Calculated properties

| Formula | Space group | System | Method | Remark | Result | experiment |
|---|---|---|---|---|---|---|
| CuGa7Gd8O24 | P2_1/c | - | r²SCAN | - | bulk modulus K 194 GPa | - |
| Ca4CdO5 | I4/m | - | r²SCAN | - | ρ_calc 4.31 g/cc; E_hull (compound itself excluded from the hull) 0 meV per atom; cohesive energy 5.20 eV atom⁻¹ | - |
| InMg2O16SbTeZn7 | C222_1 | - | r²SCAN | - | calculated VBM–CBM gap 2.02 eV | - |
| Cs3Y6Sb2AsTe6 | P-31m | - | r²SCAN+rVV10 | - | magnetization M 0.00 μ_B/atom | - |
| F6VZn2 | P4_2/mnm | (101) slab | r²SCAN+U | - | surface energy γ 0.70 J/m2 | - |
| As4Be2GeSi | I-4 | - | evGW0 from r²SCAN | - | evGW0 direct band gap 2.02 eV | - |
| BST 50/50 (BaSrTi2O6) | P4/mmm | - | r²SCAN | with most of the surface rearranged | elongation of the equilibrium crystal shape 1.09; ECS flatness 1; Wulff area fraction of the main facet family 66 %; weighted surface energy of the Wulff shape 1.11 J/m2; 5 nm particle formation energy -3.317 eV atom⁻¹; sphericity (Wulff construction) 0.95 | - |
| Au2Hf3N2 | P3m1 | - | r²SCAN | - | ρ_calc 15.01 g/cc; cohesive energy 6.18 eV atom⁻¹; electronic density of states at the Fermi level N(EF) 0.34 per eV per atom | - |
| C5U3Zr2 | C2/m | neutral vacant C site, C-rich conditions | r²SCAN | - | defect formation energy 1.55 eV | - |
| ScTiCo2Si2 | P21/c | (011) surface | r²SCAN | - | molecular N2 adsorption energy (DFT, r2SCAN) -1.26 eV | - |
| beryllium silicon nitride (BeSiN2) | Pca2_1 | - | r²SCAN | - | elastic shear modulus 161 GPa; Young's modulus 391 GPa | - |
| Cs24P2Sn7Te23 | P1 | - | HSEsol | - | calculated Eg^SOC 1.06 eV; ρ_calc 4.60 g/cc; E_hull (compound itself excluded from the hull) 35 meV per atom | - |
| Ge4Se3Te | Pmn2_1 | - | HSE06 | - | calculated Eg (direct) 0.96 eV; calculated Eg^SOC 0.81 eV | - |
| Fe2Si3Y | P-3m1 | - | PBEsol | - | ρ_calc 5.58 g/cc; E_hull (compound itself excluded from the hull) 78 meV per atom; electronic density of states at the Fermi level N(EF) 0.50 per eV per atom | - |
| Ni2O16Zr7 | I4_1/amd | - | r²SCAN+U | - | E_f -3.26 eV atom⁻¹ | - |
| AgAu13Cu8Pd2 | Cmmm | - | r²SCAN | - | elastic shear modulus 36 GPa; Young's modulus 100 GPa | - |
| Mg2O8Ti3 | P4_332 | - | HSE06 | - | magnetization M 0.00 μ_B/atom | - |
| KHf2Se4 | P21/m | - | r²SCAN+rVV10 | - | elastic shear modulus 21 GPa; Young's modulus 53 GPa | - |
| O6Pb5 | R3c | - | HSE06 with spin-orbit coupling | - | calculated VBM–CBM gap 2.56 eV | - |
| Cs8PtSn7I8O48 | P312 | - | r²SCANh | - | volume per atom 18.2 A^3/atom | - |
| Ga4In2S9 | P-4n2 | - | r²SCAN+rVV10 | - | bulk modulus K 34 GPa | - |
| Ac2MgS6Ti | P2_1/c | - | r²SCAN+rVV10 | - | volume per atom 22.5 A^3/atom | - |
| Al4Mn7Ni5 | P-43m | - | r²SCAN | - | volume per atom 12.7 A^3/atom | - |
| PbO | P4/nmm | - | HSE06 | - | calculated Eg (direct) 2.81 eV; calculated Eg^SOC 2.55 eV; ρ_calc 8.30 g/cc; E_hull (compound itself excluded from the hull) -172 meV per atom | smallest direct gap = 2.84 eV (300 K, optical absorption), band gap = 1.9 eV (tetragonal, indirect), density = 9280 kg/m³ (litharge, α) |